Simulation summary

Formula, Symmetry, System, experiment, Method, Volume [Å³/atom]
orthorhombic CdNdRh2, "Pmma, orthorhombic", -, -, DFT (PBEsol), 20
monoclinic C3Ge2InNSi, "Pm, monoclinic", -, -, DFT (PBEsol), 12
Ge3SiC2, Cm, at 7.5 GPa, -, DFT (r2SCAN), 14
cubic Hf3N4, "I-43d, cubic", under uniaxial strain of -2.4% in the [111] direction, unstrained Hf3N4 (I-43d): volume 10.75 Å³/atom (diffraction), PET-OMat-S (machine-learned potential), 11
C4H12F2CuN20, P4nc, -, -, rVV10, 9
orthorhombic CoPtSi2, "Pmc21, orthorhombic", -, -, DFT (r2SCAN), 13
monoclinic Be2Se3Te2Zn3, "Cm, monoclinic", -, -, DFT (PBEsol), 22
tetragonal Ga2MgTe4, "I422, tetragonal", -, -, DFT (PBEsol), 28
hexagonal CaCuHP, "P63mc, hexagonal", -, -, MACE-MPA-0 (machine-learned potential), 16
Mo2TiVSe8, Pmm2, -, -, HSE06+D3(BJ), 19
orthorhombic BrI2Ti, "Ama2, orthorhombic", under uniaxial strain of +3% in the [010] direction, -, r²SCAN+D3(BJ), 35
monoclinic Co7V3, "C2/m, monoclinic", -, -, DFT (PBEsol), 11
BiFeO3, R3m, -, "BiFeO3 (R3c): volume 12.36 Å³/atom (296 K, diffraction)", DFT (r2SCAN), 13
monoclinic Bi4Mg2Sr3, "C2/m, monoclinic", -, -, DFT (r2SCAN), 34
orthorhombic Co2Fe2Ni3, "Cmmm, orthorhombic", -, -, SevenNet-0 (machine-learned potential), 11
rhombohedral MgPb2S5Sn2, "R-3m, rhombohedral", -, -, PET-OMAD-S (machine-learned potential), 23